hybrid DFT (HSE06) run on rhombohedral magnesium zinc oxide (MgZnO2) (R3m), ε = -4.5% along [11-20], all other strain components zero finished: calculated minimum direct energy gap = 3.421 eV; vs experiment: MgZnO2 (alloy, P63mc): band gap 4.5 eV (film)
hybrid DFT (HSE06) run on Ba3SrPb2S8 (C2) finished: ΔEf = -1.40 eV/atom
DFT (r2SCAN) run on L10 FePt, ε_[100] = +3%, uniaxial finished: atomic volume = 14.1 Å^3/atom; vs experiment: unstrained FePt (P4/mmm): volume 13.80 Å³/atom (diffraction)
HSE03 run on h-TiAl2, under biaxial strain of -2% in the (100) plane (remark: without LO-TO splitting) finished: highest phonon wavenumber at q = 0 (without LO–TO splitting) = 377 1/cm
hybrid DFT (HSE06) run on tetragonal Ca4AsSbO (I4mm), under biaxial strain of -0.8% in the (100) plane finished: calculated band gap = 1.75 eV
hybrid DFT (HSE06) run on KNaO6At2 (R3) finished: calculated band gap = 2.49 eV
DFT (r2SCAN) run on orthorhombic titanium platinum boride (Ti3PtB4) (Pmmm) finished: ΔEf = -1.06 eV/atom
rSCAN run on L12 HfPt3 (Pm-3m) finished: ΔEf = -1.13 eV/atom; vs experiment: HfPt3 (P63/mmc): formation enthalpy -513 kJ/mol (298 K)
DFT-PBEsol run on CaNi2GaSi (I4mm) finished: ΔEf = -0.57 eV/atom
AM05 run on cubic intermetallic MnRuAuAl (F-43m) finished: lowest zone-center optical phonon frequency (negative if imaginary) = 141.3 1/cm
TM run on hexagonal titanium nitride (Ti3N) (P6322) (remark: doubtful: the average over energy may be far from the value at the Fermi level itself, and can even change the other way) finished: density of states within about 0.2 eV of the Fermi energy = 0.539 states/eV per atom
HSEsol run on 1T-VTe2 finished: magnetization M = 0.50 μB per atom
DFT (r2SCAN) run on L12 Pt3Al, ε_[111] = -0.75%, uniaxial finished: lowest zone-center optical phonon frequency (negative if imaginary) = 98.35 1/cm
PET-MAD-S 1.6+D3(BJ) (machine-learned potential) run on monoclinic potassium thorium tin sulfide (K2ThSnS4) (P2/m) finished: Voigt–Reuss–Hill shear modulus = 26.96 GPa, Young's modulus E in the Hill approximation = 65.97 GPa, highest phonon frequency at q = 0 for the cell used in the calculation = 300.1 1/cm, ν_VRH = 0.223, polycrystalline longitudinal elastic wave velocity vl = 4.237 km/s, transverse sound velocity vt of the polycrystalline aggregate = 2.529 km/s
DFT (r2SCAN) run on monoclinic GaAl3As3Sb (Cm), under biaxial strain of -0.5% in the (100) plane (remark: without LO-TO splitting) finished: highest phonon wavenumber at q = 0 (without LO–TO splitting) = 363 1/cm
DFT (r2SCAN) run on tetragonal intermetallic CuAl (P4/mmm) finished: atomic volume = 13.0 Å^3/atom; vs experiment: CuAl (C2/m): volume 14.03 Å³/atom (diffraction)